InGa2N3 (Imm2) by PBEsol → calculated direct gap E<sub>g</sub>,dir 0.518 eV
Ba<sub>2</sub>ZnTeO<sub>6</sub> (Fm-3m, no. 225) by revPBE → calculated direct gap E<sub>g</sub>,dir 0.429 eV
In<sub>4</sub>V<sub>2</sub>O<sub>7</sub> (P-3m1, no. 164) by HSE06 → calculated direct gap E<sub>g</sub>,dir 1.304 eV
ordered In<sub>0.5</sub>Ga<sub>0.5</sub>N (Cm, no. 8) by PBE → calculated direct gap E<sub>g</sub>,dir 0.368 eV; vs measured: In0.5Ga0.5N (alloy, wurtzite, P63mc): band gap 1.75 eV (film, 295 K, optical absorption)
ThOTe (P4/nmm) by PBE0 → calculated direct gap E<sub>g</sub>,dir 1.325 eV; vs measured: optical gap 1.45 eV (at an unstated temperature, by optical absorption, on a single crystal)
Ge<sub>5</sub>Si (P3m1, no. 156) by WC → calculated direct gap E<sub>g</sub>,dir 0.216 eV
Sn<sub>2</sub>PtS<sub>2</sub>Se<sub>4</sub>, atomically thin sheet, +1.6% biaxial strain in its plane by GLLB-SC → calculated direct gap E<sub>g</sub>,dir 2.092 eV
ordered W<sub>0.5</sub>Mo<sub>0.5</sub>S<sub>2</sub> (P-6m2, no. 187), +1.5% biaxial strain in the (0001) plane by PBE0@PBE → calculated direct gap E<sub>g</sub>,dir 2.579 eV; vs measured: unstrained W0.5Mo0.5S2 (alloy, P63/mmc): smallest direct gap 1.92 eV (80 K, reflectance)
HfSn<sub>2</sub>SiO<sub>8</sub> (Cmm2, no. 35), -2.25% uniaxial strain along [010], other dimensions held by HSE06@PBE → calculated direct gap E<sub>g</sub>,dir 3.928 eV
MoO3-II (P21/m) by PBE0@PBE → calculated direct gap E<sub>g</sub>,dir 4.961 eV; vs measured: MoO3 (orthorhombic alpha-MoO3, Pnma): smallest direct gap 3.2 eV (nanostructure, diffuse reflectance spectroscopy)
Mg2Cd4Se3Te3 (P3m1), at 6 GPa by optB88-vdW → calculated direct gap E<sub>g</sub>,dir 0.718 eV
magnesite (MgCO3) (R-3c) by PBE → calculated direct gap E<sub>g</sub>,dir 5.606 eV
ordered LiTa<sub>0.5</sub>Nb<sub>0.5</sub>O<sub>3</sub> (C2, no. 5), +0.5% uniaxial strain along [001] by HSE06@PBE → calculated direct gap E<sub>g</sub>,dir 5.849 eV
ordered Zr<sub>0.5</sub>Hf<sub>0.5</sub>O<sub>2</sub> (R-3m, no. 166) by mBJ → calculated direct gap E<sub>g</sub>,dir 5.023 eV
CsZnCl<sub>3</sub> (R-3m, no. 166) by B3LYP → calculated direct gap E<sub>g</sub>,dir 4.995 eV
ordered Ge<sub>0.625</sub>Si<sub>0.375</sub> (P3m1, no. 156), -1.6% uniaxial strain along [11-20] by PBEsol0 → calculated direct gap E<sub>g</sub>,dir 1.597 eV
ordered Mg<sub>0.25</sub>Zn<sub>0.75</sub>O (Amm2, no. 38), -1.2% uniaxial strain along [010] by r²SCAN+D3(BJ) → calculated direct gap E<sub>g</sub>,dir 1.699 eV; vs measured: Mg0.25Zn0.75O (alloy, P63mc): band gap 3.83 eV (film, optical absorption)
BaAlGaO3H2 (P-62c), on the lattice of BaAlGaO3F2 by PBEsol → calculated direct gap E<sub>g</sub>,dir 2.612 eV
HfMoO5 (I4mm), on the lattice of WMoO5 by PBE → calculated direct gap E<sub>g</sub>,dir 1.124 eV
rhombohedral perovskite potassium niobate by PBE0 → calculated direct gap E<sub>g</sub>,dir 5.332 eV
In5Ga3Se5S3 (Pm), +3% biaxial strain in the (001) plane by HSE06@PBE → calculated direct gap E<sub>g</sub>,dir 0.759 eV
wurtzite gallium nitride (P6<sub>3</sub>mc, no. 186) by r²SCAN0 → calculated direct gap E<sub>g</sub>,dir 3.941 eV; vs measured: band gap 3.4 eV (2H)
ordered Ga<sub>0.5</sub>Al<sub>0.5</sub>As (P-4m2, no. 115) by r2SCAN → calculated direct gap E<sub>g</sub>,dir 1.614 eV
antifluorite potassium selenide, +3% biaxial strain in the (001) plane by HSE06@PBE → calculated direct gap E<sub>g</sub>,dir 2.988 eV
MgSn4O5 (R3m) by PBE → calculated direct gap E<sub>g</sub>,dir 0.469 eV
AlGa<sub>2</sub>N<sub>3</sub> (Cc, no. 9), -1.5% uniaxial strain along [100] by GW (G₀W₀@PBE) → calculated direct gap E<sub>g</sub>,dir 3.820 eV; vs measured: AlGa2N3 (alloy, P63mc): band gap 4.09 eV (film, photoluminescence peak)
La2PbSnO6 (R-3), +2.4% uniaxial strain along [11-20] by HSE06@PBE → calculated direct gap E<sub>g</sub>,dir 4.194 eV
KInHf<sub>2</sub>O<sub>6</sub> (P4/mmm, no. 123), at 7.5 GPa by PBE → calculated direct gap E<sub>g</sub>,dir 0.507 eV
ordered Cd<sub>0.5</sub>Zn<sub>0.5</sub>Se<sub>0.5</sub>Te<sub>0.5</sub> (R3m, no. 160) by LDA → calculated direct gap E<sub>g</sub>,dir 0.497 eV
ordered Ge<sub>0.5</sub>Si<sub>0.5</sub>O<sub>2</sub> (Cmmm, no. 65) by LDA → calculated direct gap E<sub>g</sub>,dir 2.627 eV
β-sodium hydrogen sulfate by HSE06@PBE → calculated direct gap E<sub>g</sub>,dir 7.798 eV
Ga2AlP3 (Imm2) by PBE → calculated direct gap E<sub>g</sub>,dir 1.974 eV